Crystal & Symmetry & Case & measured & Method & Remark & Result \\
\hline
Zr$_2$NbMoC$_3$ & R3m & constrained to the Ta$_2$NbMoC$_3$ lattice & - & r²SCAN & - & DOS within ~0.2 eV of E$_F$ 0.404 states/eV per atom \\
SrMgAl4 & P6/mmm & +2% uniaxial strain along [11-20] & - & SCAN & doubtful: the k-mesh, or the interpolation on it, may be too coarse & E$_{strained}$ − E$_{unstrained}$ 0.540 meV/atom; longitudinal stress in uniaxial tension (+) or compression (−) 0.868 GPa \\
Sc2AlN3 & Immm & at 5 GPa & - & GGA-PBEsol & - & lattice parameter a 3.040 Å; lattice parameter b 4.384 Å; unit cell dimension c 9.095 Å; crystal density 4.354 g/cc; average distance from each atom to its closest neighbor 2.112 Å; shortest bond length from N to its first coordination sphere 2.077 Å \\
SrMgSe$_2$ & R3m & constrained to the CaMgSe$_2$ lattice & - & TASK & - & calculated direct band gap 4.411 eV \\
BaSrZnGe & Amm2 & - & - & GGA-PBEsol & - & polycrystalline Poisson's ratio ν (Hill average) 0.261; polycrystalline longitudinal sound velocity 3.229 km s⁻¹; polycrystalline transverse sound velocity 1.835 km s⁻¹; Debye characteristic temperature from elastic data 193.4 K \\
TiAu$_5$ & Cmmm & - & - & HSE06 & - & lowest optical phonon frequency at Γ (imaginary shown as negative) 53.85 cm^-1 \\
Ba$_2$CuAu & R3m & - & - & HSE06 & - & calculated E$_g$ 0.00 eV \\
Ga$_4$AsBi$_3$ & I-42m & constrained to the Ga$_4$AsSb$_3$ lattice & - & SevenNet-0 (machine-learned potential) & without LO-TO splitting & highest-frequency Γ mode without LO–TO splitting 215 cm^-1 \\
Cs$_2$AgAuTe$_2$ & P-6m2 & - & - & r2SCAN50 & - & average volume per atom 36.5 Å³ per atom \\
Ir$_2$Ga$_3$ & P-3m1 & - & - & PET-OMat-S (machine-learned potential) & - & enthalpy of formation -0.38 eV atom⁻¹ \\
palmierite-type Ba$_3$Nb$_2$O$_8$ & - & (10-10) plane strained biaxially by -1% & unstrained Ba3Nb2O8 (R-3m): volume = 17.29 Å³/atom (diffraction) & r2SCAN+rVV10 & - & average volume per atom 17.0 Å³ per atom \\
ordered Ge$_{0.5}$Si$_{0.5}$O$_2$ & Cmmm & (001) plane strained biaxially by +1% & - & PET-MAD-S 1.6 (machine-learned potential) & - & average volume per atom 8.7 Å³ per atom \\
Cu$_2$GeTe$_3$ & Imm2 & - & - & r²SCAN & - & calculated E$_g$ 0.00 eV \\
Y$_2$CoRh$_2$Ge & C2/m & - & - & r²SCAN & - & crystal density 8.410 g/cc; average distance from each atom to its closest neighbor 2.630 Å; lattice parameter a 8.592 Å; lattice parameter b 5.561 Å; unit cell dimension c 4.904 Å; angle between the a and c axes of the conventional cell 119.7 deg \\
GaAs & P6$_3$/mmc & - & GaAs (F-43m): formation enthalpy = -17 kcal/mol (298 K) & LDA & doubtful: it includes the strain energy of another functional's geometry & enthalpy of formation -0.01 eV atom⁻¹ \\
SrCaPb$_2$TeSe$_2$S & Pm & - & - & PET-OMat-S (machine-learned potential) & - & VRH shear modulus G 24.22 GPa; Young's modulus (Voigt–Reuss–Hill average) 60.98 GPa; maximum phonon frequency at Γ (simulation cell) 193.3 cm^-1; mixing enthalpy with respect to Pm SrCaPb$_2$TeS$_3$ and Pm SrCaPb$_2$TeSe$_3$ -11.60 meV/atom; polycrystalline Poisson's ratio ν (Hill average) 0.259; polycrystalline longitudinal sound velocity 3.560 km s⁻¹ \\